In the lab, Cu (Fm-3m) shows a volume of 11.81 Å³/atom (diffraction). We ran RPBE on Cu and found that its mean atomic volume is 12.4 Å^3/atom.
We ran Stillinger-Weber (force field) on Cd3ZnTeSe3 (space group Amm2) and found that its mean atomic volume is 27.9 Å^3/atom.
We ran MACE-MPA-0 (machine-learned potential) on NaLaO2 (space group R-3m) and found that its mean atomic volume is 16.6 Å^3/atom.
As measured, NiB (Cmcm) has a volume of 8.02 Å³/atom (diffraction). When NiB (space group Cmcm) is calculated with PET-OMAD-S (machine-learned potential), the mean atomic volume is 7.9 Å^3/atom.
We ran r²SCAN on Y3Sc2GaN6 (space group P2/m) and found that its mean atomic volume is 13.0 Å^3/atom.
We ran WC on NaPb2ReO6 (space group Fm-3m) and found that its mean atomic volume is 13.3 Å^3/atom.
When TiSnO4 (space group Cmmm) is calculated with rigid-ion Morse (force field), the mean atomic volume is 11.2 Å^3/atom.
We ran rev-vdW-DF2 on GeBrI (space group P3m1) and found that its mean atomic volume is 32.4 Å^3/atom.